DFT results

CsLiMnTe2 (space group I-4m2, No. 119), (001)-plane biaxial strain: +1.6% by HSE06 (remark: not the ground state; without LO-TO splitting) -> top zone-centre optical mode 295 cm⁻¹
MgZrAuAg (space group F-43m, No. 216) by TPSS -> DOS within ~0.2 eV of EF 0.458 states/eV per atom, average Fermi velocity 4.868 10⁵ m/s
ScRu3B2 (space group P6/mmm) by PET-OMat-S (machine-learned potential) -> formation energy from the elements -0.42 eV per atom
stannite copper cadmium tin selenide (space group I-42m, No. 121), (100)-plane biaxial strain: -3.6% by HSE06 -> cell volume per atom 24.1 Å^3/atom [measured: unstrained Cu2CdSnSe4 (I-42m): volume = 24.26 Å³/atom (diffraction)]
RbZn2AlS4 (space group I-42m, No. 121) by HSE06 -> calculated Eg 2.50 eV
B5N4As (space group I-4, No. 82) by RPA@r2SCAN -> formation energy from the elements -0.56 eV per atom
CdB2PbO6 (space group R-3, No. 148), (10-10)-plane biaxial strain: +1.2% by PBEsol -> calculated Eg 1.13 eV
MoPt3 (space group I4/mmm) by MACE-MPA-0 (machine-learned potential) -> cell volume per atom 15.4 Å^3/atom